Simulation summary

According to DFT-PBEsol, cubic AuCa2As [Fm-3m] (biaxially strained by -3% in the (110) plane) has a mass density of 6.659 g/cm3, a mean nearest-neighbour distance of 3.002 Å, a min. Au–1NN distance of 3.007 Å, a maximum first-shell bond length around gold of 3.106 Å and a relative change in the (110) interplanar spacing of 2.095 %. At the DFT-PBE level, gallium antimonide shows a mass density of 5.300 g/cm3, a mean nearest-neighbour distance of 2.691 Å, a unit-cell edge length a of 6.214 Å and an average Ga-site bond length (4 nearest neighbors) of 2.691 Å. Measurements on it find a density of 5.61 g/cm³ (cubic) and a = 6.09 Å (cubic, single crystal). At the rev-vdW-DF2 level, CdSnO2 [P4mm] shows a mass density of 6.272 g/cm3, a mean nearest-neighbour distance of 2.224 Å, a unit-cell edge length a of 3.974 Å, a c of 4.410 Å and an average Cd-site bond length (4 nearest neighbors) of 2.235 Å. At the DFT-PBEsol level, hexagonal AlNbTiC [P-6m2] (P-6m2 configuration, 0% heteroatomic pairs) shows a mass density of 5.337 g/cm3, a mean nearest-neighbour distance of 2.313 Å, a unit-cell edge length a of 3.062 Å and a c of 27.55 Å. At the DFT-r2SCAN level, cubic yttrium hexaboride [Pm-3m] shows a mass density of 3.734 g/cm3, a mean nearest-neighbour distance of 1.824 Å, a unit-cell edge length a of 4.089 Å and an average Y-site bond length (24 nearest neighbors) of 3.004 Å. In the lab, YB6 (Pm-3m) shows a density of 3.7 g/cm³ and a = 4.101 Å (CaB6 type). At the DFT-PBEsol level, trigonal RuCuAg [P3m1] shows a mass density of 10.90 g/cm3, a mean nearest-neighbour distance of 2.615 Å, a unit-cell edge length a of 2.680 Å, a c of 6.673 Å and an average Ru-site bond length (12 nearest neighbors) of 2.697 Å. According to DFT-PBEsol, PdIr3SiGe3 [Pm] has a mass density of 12.69 g/cm3, a mean nearest-neighbour distance of 2.444 Å, a unit-cell edge length a of 5.553 Å, a b lattice parameter of 3.507 Å, a c of 6.244 Å and a β (conventional cell) of 90.17 deg. According to DFT-PBEsol, cubic Ta2LiCsO6 [Fm-3m] has a mass density of 7.629 g/cm3, a mean nearest-neighbour distance of 2.178 Å, a unit-cell edge length a of 8.044 Å and an average Cs-site bond length (12 nearest neighbors) of 2.844 Å. At the DFT-PBE level, In2NSb [P-4m2] shows a mass density of 6.121 g/cm3, a mean nearest-neighbour distance of 2.412 Å, a unit-cell edge length a of 3.931 Å, a c of 6.415 Å and an average N-site bond length (4 nearest neighbors) of 2.259 Å. At the DFT-PBEsol level, Tl2RbBiI6 [Fm-3m] shows a mass density of 4.790 g/cm3, a mean nearest-neighbour distance of 3.339 Å, a unit-cell edge length a of 12.66 Å and an average Tl-site bond length (12 nearest neighbors) of 4.480 Å. At the DFT-PBEsol level, tetragonal Co2YSi2 [I4/mmm] shows a mass density of 6.146 g/cm3, a mean nearest-neighbour distance of 2.394 Å, a unit-cell edge length a of 3.833 Å, a c of 9.671 Å and an average Y-site bond length (16 nearest neighbors) of 3.034 Å. In the lab, Co2YSi2 (I4/mmm) shows a = 3.888, c = 9.734 Å (powder, X-ray diffraction). At the DFT-PBE level, Pd2Ni2PtSi3 [Pm] shows a mass density of 9.053 g/cm3, a mean nearest-neighbour distance of 2.348 Å, a unit-cell edge length a of 5.678 Å, a b lattice parameter of 2.953 Å, a c of 6.671 Å and a β (conventional cell) of 91.89 deg. At the DFT-PBEsol level, orthorhombic NbTi2VSi8 [Amm2] shows a mass density of 4.655 g/cm3, a mean nearest-neighbour distance of 2.475 Å, a unit-cell edge length a of 7.118 Å, a b lattice parameter of 3.491 Å, a c of 13.33 Å and an average V-site bond length (10 nearest neighbors) of 2.617 Å. According to DFT-PBE, hexagonal MoLaGe3 [P6_3/mmc] has a mass density of 7.474 g/cm3, a mean nearest-neighbour distance of 2.706 Å, a unit-cell edge length a of 6.338 Å, a c of 5.783 Å and an average Mo-site bond length (6 nearest neighbors) of 2.608 Å. At the DFT-PBE level, trigonal GaCaSiH [P3m1] shows a mass density of 3.291 g/cm3, a unit-cell edge length a of 4.115 Å, a c of 4.780 Å and an average Si-site bond length (3 nearest neighbors) of 2.448 Å. When GaCaSiH (P3m1) is measured, a = 4.091, c = 4.763 Å (diffraction). According to DFT-PBE, monoclinic Pd2Pt2SiGe3 [Pm] has a mass density of 10.76 g/cm3, a mean nearest-neighbour distance of 2.484 Å, a unit-cell edge length a of 5.790 Å, a b lattice parameter of 3.649 Å, a c of 6.204 Å and a β (conventional cell) of 90.31 deg.